{"compound": "wurtzite MgO", "space_group": "P6₃mc", "system": "-2.4% strain applied along the [11̄00] axis", "lab value": "unstrained MgO (Fm-3m): volume = 9.35 Å³/atom (300 K, diffraction)", "method": "SCAN", "V/N [Å³ per atom]": 11.6}
{"compound": "HfZr3O8", "space_group": "Pmmm", "method": "DFT-PBEsol", "theoretical band-gap energy [eV]": 3.38}
{"compound": "Pb2ZrTiO6", "space_group": "P4mm", "system": "-1.2% biaxial strain in the (001) plane", "method": "hybrid DFT (HSE06)", "theoretical Eg^dir [eV]": 3.639}
{"compound": "KNa₃In₂Al₂", "space_group": "P4̄m2", "method": "DFT-PBEsol", "V/N [Å³ per atom]": 24.0}
{"compound": "Cd₄ZnSe₄Te", "space_group": "R3m", "system": "+1% strain applied along the [0001] axis", "method": "Stillinger-Weber (force field)", "strain-induced change in total energy [meV/atom]": 0.646, "uniaxial stress σ (positive in tension) [GPa]": 0.751}
{"compound": "Hf₃Zr₃Al₆C₁₀", "space_group": "P3m1", "system": "at a pressure of 10 GPa", "method": "rSCAN", "DOS within ~0.4 eV of EF [states/eV per atom]": 0.079}
{"compound": "Ta₂N₂PF", "space_group": "Pc", "method": "r²SCAN+rVV10", "theoretical band-gap energy [eV]": 0.00}
{"compound": "Si₂CO₆", "space_group": "C222", "method": "DFT-PBE", "formation energy from the elements [eV atom⁻¹]": -2.08}